Computed values

[DFT (PBEsol)] LaAu6Si2 (P4/mmm), neutral Si monovacancy, 36-atom cell: density of states N(E) averaged over approximately EF ± 0.4 eV = 0.354 states/eV per atom
[DFT (PBEsol)] LiAg3Cl4 (I-42m): B0 = 33 GPa
[DFT (PBEsol)] BaAg2Ge2(100) (I4/mmm), 4.6 Å film: density of states N(E) averaged over approximately EF ± 0.2 eV = 0.693 states/eV per atom
[r2SCAN+D3(BJ)] Hf3Se2 (I4/mmm): calculated bandgap energy = 0.00 eV
[r2SCAN meta-GGA] HfZrTi2Nb4Ge4 (Amm2) (remark: doubtful: the k-mesh, or the interpolation on it, may be too coarse): unit-cell parameter a = 5.389 Å, b-axis lattice constant = 5.400 Å
[DFT-LDA] Sc2O(11-20) (P-3m1), 4.8 Å film: work function φ = 2.47 eV
[r2SCAN+rVV10] δ-gallium selenide (P6_3mc), isolated sheet, 3 layers: calculated bandgap energy = 1.80 eV [experiment: GaSe (P63mc): band gap = 3.0 eV (film, 2 layers, 77 K, scanning tunnelling spectroscopy)]
[AM05] FeSi-type TcSi, neutral Si-on-Tc antisite defect, 32-atom cell: density of states N(E) averaged over approximately EF ± 0.4 eV = 0.633 states/eV per atom
[DFT (PBEsol)] Ba3Al2Ge4 (C2/m): minimum atomic pair distance r_min = 2.555 Å
[r2SCAN meta-GGA] MgCd3Zn2O6 (Cm), neutral Cd-on-Zn antisite (site 1 of 2), 24-atom cell, from the pure elements: defect formation energy = 1.17 eV
[DFT (PBEsol)] Na2MoF6 (P-31m): enthalpy of formation = -2.61 eV per atom
[PET-MAD-S 1.6 (machine-learned potential)] La3CSb (P6_3/mmc), substitutional Bi on the Sb site, 1 in 6: energy of substitution = 0.41 eV
[HSE06 hybrid DFT] ordered Mn2Ga0.5Al2.5(100) (C2/m), 11.8 Å film (remark: doubtful: it includes the strain energy of another functional's geometry): γ_surf = 1.40 J/m²
[MACE-MPA-0 (machine-learned potential)] Ca2YLu3O8 (Cm): GH = 53.65 GPa, VRH Young's modulus = 141.1 GPa, highest zone-center phonon frequency of the computed cell = 594.1 cm⁻¹, E_mix (ref. CaLu2O4 and CaY2O4, both Cmcm) = 1.852 meV/atom, Poisson's ratio (Voigt–Reuss–Hill average) = 0.315, vL (polycrystal) = 5.279 km s⁻¹
[PBEsol+DMFT] Mn2Ni12InGa (I4/mmm): largest paramagnetic-state d-shell local moment at long times = 3.418 Bohr magnetons, max. d-shell μ_inst = 3.612 Bohr magnetons
[PBEsol+SOC] MnPt6Ni5 (P2/m): density of states N(E) averaged over approximately EF ± 0.4 eV = 1.470 states/eV per atom, highest spin moment of any atom = 3.181 Bohr magnetons, maximum absolute site-resolved orbital moment m_orb = 0.088 Bohr magnetons
[SevenNet-l3i5 (machine-learned potential)] MnIr5 (Cmmm): enthalpy of formation = -0.11 eV per atom
[r2SCAN+D3(BJ)] InGaSSe (C2/m), substitutional Al on the Ga site, 1 in 6: energy of substitution = -0.58 eV
[DFT-LDA] CuAl2-type Ta2Ni (I4/mcm), Pt substituting for Ni, 1 in 8 (remark: doubtful: it includes the strain energy of another functional's geometry): energy of substitution = -0.52 eV
[DFT (PBEsol)] TaAsO5(100) (P4/n), 10.0 Å film: γ_surf = 1.21 J/m²
[DFT (PBEsol)] CoAgAl2 (I-4m2), substitutional Mn on the Co site, 1 in 9: density of states N(E) averaged over approximately EF ± 0.4 eV = 0.477 states/eV per atom, spin polarization near the Fermi level = -12.85 %, cell spin magnetic moment = 2.652 Bohr magnetons, highest spin moment of any atom = 2.598 Bohr magnetons
[bond-order (force field)] ZnTe (P42/mnm), (100) surface, 7.4 Å film: γ_surf = 0.63 J/m² [experiment: ZnTe (F-43m): surface energy = 0.56 J/m² ((110) face, fracture energy, fracture experiments)]
[r2SCAN meta-GGA] Cr4GeSe8 (F-43m), neutral Se vacancy (3-fold site), 26-atom cell: average outward displacement of the defect's nearest neighbors = 0.104 Å, largest host-atom relaxation distance = 0.117 Å
[vdW-DF-cx] Au3Cu2 (C2/m), (001) surface, 13.4 Å film: work function φ = 5.02 eV